When NbZr₂CN₂ (I4mm) is calculated with PET-OMAD-S (machine-learned potential) (remark: without LO-TO splitting), the highest-frequency Γ mode without LO–TO splitting is 613 1/cm.
When Ca₄AsPF₂ (Pmm2) is calculated with r2SCAN (remark: doubtful), the static dielectric constant is 13.2.
We ran r2SCAN on lanthanum cadmium silicide (La₂CdSi) (Fm-3m) and found that its mass density is 6.302 g/cm³, its mean NN distance is 3.296 angstrom, its unit-cell parameter a is 7.611 angstrom and its mean bond length between the Cd site and its 8 nearest neighbours is 3.296 angstrom.
We ran PET-OMat-S (machine-learned potential) on TiPtSi (P-62m) and found that its Hill shear modulus is 77.89 GPa, its VRH-averaged elastic modulus E is 204.7 GPa, its elastic stiffness coefficient c11 is 293.3 GPa, its elastic stiffness coefficient c12 is 135.5 GPa, its elastic stiffness coefficient c13 is 141.1 GPa and its elastic stiffness coefficient c33 is 236.8 GPa.
We ran HSE06 on La₃Bi₆SbAs₂ (C2/m) (+1% biaxial (010) strain at constant perpendicular cell length) and found that its near-Fermi-level density of states (DOS, window half-width ≈ 0.4 eV) is 0.485 states/eV per atom, its total energy per atom referenced to zero strain is 2.427 meV atom⁻¹ and its mean in-plane stress σ∥ (positive = tensile) is 1.316 GPa.
We ran rVV10 on Ge₃Ga₃Sb₃SeS₂ (P31m) (uniaxial [11-20] strain of -1%) and found that its cell volume per atom is 27.1 Å^3/atom.
We ran r2SCAN+D3(BJ) on Hg₄Br₃Cl₃I₂ (Fmm2) and found that its mean Cl–neighbor distance (2 nearest neighbors) is 2.560 angstrom.
When Na2AgCl3 (Immm) (+1% biaxial strain in the (001) plane) is calculated with PET-OMat-S+D3(BJ) (machine-learned potential), the total energy per atom referenced to zero strain is 0.681 meV atom⁻¹ and the mean in-plane stress σ∥ (positive = tensile) is 0.510 GPa.
We ran PET-OMat-S (machine-learned potential) on the Rb-K-Zn-Bi compound RbKZn₂Bi₂ (P-3m1) and found that its cell volume per atom is 36.7 Å^3/atom.
We ran r2SCAN on the Zr-Ru-Ga compound ZrRuGa (Imma) and found that its cell volume per atom is 16.5 Å^3/atom.
When the Ca-Pt compound Ca₄Pt (P2/m) is calculated with HSE06, the heat of formation is -0.45 eV atom⁻¹.
When wurtzite GaN (P63mc) (+6.75% shear strain between [11-20] and [1-100]) is calculated with r2SCAN (remark: without LO-TO splitting), the highest-frequency Γ mode without LO–TO splitting is 696 1/cm. In the lab, unstrained GaN (P63mc) shows a highest zone-centre phonon of 692 cm⁻¹ (300 K, inelastic x-ray scattering).